Computed values

Compound & Symmetry & Case & experimental value & Functional & Average volume per atom [Å³/atom] \\
\hline
Co2Al3 & P-3m1 & - & - & r2SCAN & 13.4 \\
Br6InY & C2 & - & - & SCAN+rVV10 & 32.6 \\
C2N2S2Sn & P-1 & - & volume = 19.85 Å³/atom (diffraction) & rVV10 & 19.6 \\
BrClLi2 & P-4m2 & - & - & PBEsol & 22.2 \\
AlAs3Ga3P & P3m1 & +1% biaxial strain parallel to (0001) & - & PET-OMat-S+D3(BJ) (machine-learned potential) & 22.6 \\
Ti2VCN2 & Imm2 & - & - & r2SCAN & 9.4 \\
Cl3IPt & C2/m & -2.4% biaxial strain parallel to (001) & - & rVV10 & 25.0 \\
Nb2Ta & C2/m & +1.5% uniaxial strain along [100] & - & LDA & 17.2 \\
AsGaIn2Sb2 & P-4m2 & at a pressure of 2 GPa & - & r2SCAN & 29.7 \\
F3O4PSn3 & R3 & - & volume = 17.34 Å³/atom (diffraction) & r2SCAN & 17.4 \\
Au (gold) & Im-3m & - & Au (Fm-3m): volume = 16.96 Å³/atom (diffraction) & AM05 & 17.0 \\
Bi2O7Sr2 & Imma & +1% biaxial strain parallel to (010) & - & HSE06 & 15.2 \\